Compound	Space group	System	Method	Remark	Result	observed
rutile SnO2	P4_2/mnm	-	PBE	doubtful: it includes the strain energy of another functional's geometry	formation energy -1.64 eV per atom	formation enthalpy = -580.7 kJ/mol (tetragonal, 298 K)
Bi2Al4O9	Pbam	+2% (001) biaxial strain, out-of-plane dimension fixed	PBE0@PBE	-	computed direct band gap 4.883 eV	-
La3AlC	Pm-3m	(001) plane strained biaxially by +3%	PBEsol+SOC	-	density of states N(E) averaged over approximately EF ± 0.2 eV 0.772 states/eV per atom	-
Na	I4/mmm	-	PBEsol	-	cell volume per atom 36.3 Å³ per atom	Na (Im-3m): volume = 37.98 Å³/atom (78 K, diffraction)
YFe2	P6_3/mmc	(0001) plane strained biaxially by +1.5%	PBE	-	computed bandgap 0.00 eV	-
AgFeZr2F11	C2/m	-	PBE+U	-	net spin moment 0.27 μ_B/atom	-
Mg3FeF8	Cmmm	+5.4% shear strain between [010] and [100]	PBEsol+U	-	largest atomic spin magnetic moment 3.811 Bohr magnetons	-
Mg2CdPb	Pmm2	-	PBE	-	cell volume per atom 24.3 Å³ per atom	-
HgCd2S2Se	P3m1	(0001) plane strained biaxially by -1.6%	PBEsol	-	cell volume per atom 25.6 Å³ per atom	-
Ge2ScInS5	P3m1	-	r2SCAN+rVV10	-	density 3.909 g cm⁻³; mean distance to the closest neighbouring atom 2.526 angstrom; length of lattice vector a 3.715 angstrom; c 33.07 angstrom; ⟨dNN⟩ (Sc site, 6-fold coordination) 2.607 angstrom	-
NbTi2MoC4	Cmm2	-	LDA	-	density of states N(E) averaged over approximately EF ± 0.2 eV 0.777 states/eV per atom	-
TiIrO4	Cmmm	uniaxial [001] strain of +2%, laterally clamped	PBEsol	-	computed bandgap 0.00 eV	-